Crystal  Space group  System  observed  Functional  Remark  Result
ZrVRu2  P4/mmm, tetragonal  -  -  DFT-PBEsol  -  DOS near EF (about ±0.4 eV) 1.217 states/eV per atom; spin polarisation of the electronic states near the Fermi level 29.42 %; highest Gamma-point phonon wavenumber of the calculated cell 284.7 1/cm; maximum spin magnetic moment on a single atom 0.604 μB; VRu–ZrRu mixing energy (Pm-3m endmembers as reference) 109.6 meV/atom
CaMgSi3  Pmn2_1, orthorhombic  -  -  DFT-PBEsol  -  ΔHf -0.10 eV per atom
MgScNS  P4/mmm, tetragonal  -  -  PET-OMat-S+D3(BJ) (machine-learned potential)  -  bulk modulus K 128 GPa
ordered MgS0.2Se0.8  I4/mmm, tetragonal  -  -  BEEF-vdW  -  ΔHf -1.29 eV per atom
AgNi3AuSn  R3m, rhombohedral  -  -  PET-OMat-S (machine-learned potential)  -  modulus of rigidity (Hill average) 24.79 GPa; polycrystalline Young's modulus (Hill) 69.19 GPa; highest Gamma-point phonon wavenumber of the calculated cell 295.9 1/cm; Poisson's ratio νH in the Hill approximation 0.395; longitudinal wave velocity of the polycrystalline aggregate 3.634 km s⁻¹; vt (polycrystal) 1.513 km s⁻¹
MoSnS2Se2  P-6m2, hexagonal  -  -  rVV10  doubtful: it relaxed to a cell whose proportions differ from the given one's by over 8%  bulk modulus K 44 GPa
zinc-blende GaSb  F-43m  -  band gap 0.7 eV (ZnS type, 298 K)  DSH+SOC  -  theoretical band gap 0.64 eV
ZrF4 (zirconium fluoride)  Fdd2, orthorhombic  -  ZrF4 (P42/m): volume 12.04 Å³/atom (293 K, diffraction)  DFT (r2SCAN)  -  volume per atom 14.7 Å³/atom
Sc2O2Se  P-3m1, trigonal  -  -  hybrid DFT (HSE06)  doubtful: it includes the strain energy of another functional's geometry  ΔHf -3.14 eV per atom
Fr2WOCl5  I4mm, tetragonal  -  -  DFT (r2SCAN)  -  lowest zone-center optical phonon frequency (negative if imaginary) 26.27 1/cm
YAlSe3  R3m, rhombohedral  -  -  r2SCAN+D3(BJ)  without LO-TO splitting  maximum zone-center phonon frequency (no LO-TO splitting) 326 1/cm
Sn6O  P-31m, trigonal  -  -  GFN1-xTB (tight binding)  without LO-TO splitting  maximum zone-center phonon frequency (no LO-TO splitting) 355 1/cm
Ba2Zn2OSe2F2  I4/mmm, tetragonal  -  -  DFT (LDA)  doubtful: it includes the strain energy of another functional's geometry  ΔHf -2.29 eV per atom
GaAlSb2  P3m1  -1% uniaxial strain along [0001]  -  DFT (r2SCAN)  -  volume per atom 29.0 Å³/atom
RhPt2Sn  P4/mmm, tetragonal  -  -  DFT (r2SCAN)  -  DOS near EF (about ±0.2 eV) 0.628 states/eV per atom; Fermi velocity averaged over the Fermi surface 3.055 10⁵ m/s
L12 Pt3In  Pm-3m  +0.75% uniaxial strain along [111]  unstrained Pt3In (Pm-3m): volume 15.86 Å³/atom (diffraction)  DFT (r2SCAN)  -  volume per atom 16.2 Å³/atom